double perovskite La2CrFeO6 [R-3, No. 148], +3% strain applied along the [1-100] axis by r2SCAN → theoretical band-gap energy 0.90 eV
V3Co3SnGeSi2 [Pm], on the lattice of Mo3Co3SnGeSi2 by r2SCAN → theoretical band-gap energy 0.00 eV
trigonal Ta3Si3CGe5 [P3m1, No. 156] by optB88-vdW → theoretical band-gap energy 0.00 eV
cubic KLiO [F-43m, No. 216] by HSE06 → theoretical band-gap energy 3.65 eV
orthorhombic Fe4Co3Ni [Cmmm, No. 65], (001)-plane biaxial strain: -1.5%, cell clamped out of plane by WC → theoretical band-gap energy 0.00 eV
rutile SnO2 by HSE06@PBE → theoretical band-gap energy 2.85 eV; vs expt.: band gap 3.7 eV (rutile, 0 K)
orthorhombic CrTiHfN3 [Imm2, No. 44], ε_biax = +1% in the (001) plane by rSCAN → theoretical band-gap energy 0.00 eV
rhombohedral GaSbSeTe2 [R3m, No. 160] by r2SCAN+rVV10 → theoretical band-gap energy 0.00 eV
orthorhombic SiSe2 by r2SCAN+D3(BJ) → theoretical band-gap energy 2.05 eV; vs expt.: SiSe2 (phase not stated): band gap 2.4 eV
rhombohedral In3Ga2Al2As7 [R3m, No. 160], (0001)-plane biaxial strain: +1%, cell clamped out of plane by PBEsol → theoretical band-gap energy 0.00 eV
cubic MgCu2 [Fd-3m, No. 227] by PBE → theoretical band-gap energy 0.00 eV; vs expt.: band gap 0 eV (a metal, no gap)
trigonal Ga2PSb [P3m1, No. 156], lattice parameters set to In2PSb values by HSE06 → theoretical band-gap energy 0.00 eV
trigonal YScGaN3 [P3m1, No. 156], (0001)-plane biaxial strain: +1.5%, cell clamped out of plane by PBE → theoretical band-gap energy 0.89 eV
rhombohedral CoCu2Al [R-3m, No. 166] by r2SCAN+rVV10 → theoretical band-gap energy 0.00 eV
trigonal Al2PAs [P3m1, No. 156] by HSE06@PBE → theoretical band-gap energy 1.97 eV
trigonal Hf2ZrMoN4 [P3m1, No. 156], +2.4% strain applied along the [11-20] axis by PBEsol → theoretical band-gap energy 0.00 eV